DFT results

With HSE06@PBE, we obtain for rutile SnO$_{2}$ a calculated band gap of 2.72 eV. When it is measured, the band gap is 3.6 eV (n-type). With PET-OMat-S (machine-learned potential), we obtain for Ru$_{3}$Cu$_{3}$Al$_{2}$ (space group R$\bar{3}$m, #166) a bulk modulus of 183 GPa. Calculations on MnSnCl6 (space group R3) with rev-vdW-DF2 yield a magnetic moment of 0.62 μB/atom. With PET-OMAD-S (machine-learned potential), we obtain for In$_{5}$AsSb$_{4}$ (space group R3m, #160) a shear modulus (Hill average) of 20.68 GPa, a Young's modulus (Hill average) of 53.48 GPa, an elastic constant C11 of 74.68 GPa, an elastic constant C12 of 27.63 GPa, an elastic constant C13 of 25.86 GPa and an elastic constant C33 of 80.21 GPa. Calculations on Mg$_{4}$CuGaO$_{6}$ (space group P2/m, #10) (at 4 GPa) with DFT (PBEsol) (remark: doubtful) yield a hole mass (harmonic mean over directions) of 3.016 m_e. Calculations on AlN (space group F-43m) (-1% biaxial strain in the (111) plane) with MACE-MPA-0+D3(BJ) (machine-learned potential) (remark: without LO-TO splitting) yield a highest zone-center phonon of 654 cm-1. Experiment gives AlN (F-43m) a highest zone-centre phonon of 646 cm⁻¹ (film, infrared spectroscopic ellipsometry). Calculations on WC (space group P63mc) (on the lattice of WN) with DFT (r2SCAN) yield a calculated band gap of 0.00 eV. In the lab, unstrained WC (P-6m2) shows a band gap of 0 eV (a metal, no gap). With MACE-MPA-0 (machine-learned potential), we obtain for AlF$_{3}$ (space group Pm$\bar{3}$m, #221) (+1.5% biaxial strain in the (111) plane, other dimensions held) an energy relative to the unstrained cell of 4.514 meV/atom and a mean in-plane stress, positive in tension of 3.881 GPa. Calculations on chalcopyrite MgSiP$_{2}$ (+1.5% biaxial strain in the (001) plane) with DFT (PBE) (remark: without LO-TO splitting) yield a highest zone-center phonon of 463 cm-1. Calculations on HgBr (space group I4/mmm, #139) (+1.6% uniaxial strain along [100]) with DFT (r2SCAN) yield an electron effective mass of 0.35 m_e. Calculations on Co2Cu (space group P-3m1) (-1.5% biaxial strain in the (0001) plane) with DFT (PBEsol) yield a strain normal to the (0001) plane of 0.854 %. Calculations on vacancy-ordered double perovskite cesium hexachloroplatinate(IV) (space group Fm-3m, no. 225) with PET-OMat-S (machine-learned potential) yield a shear modulus (Hill average) of 6.75 GPa, a Young's modulus (Hill average) of 16.96 GPa, an elastic constant C11 of 19.23 GPa, an elastic constant C12 of 7.80 GPa, an elastic constant C44 of 7.54 GPa and a Poisson's ratio (Hill average) of 0.257.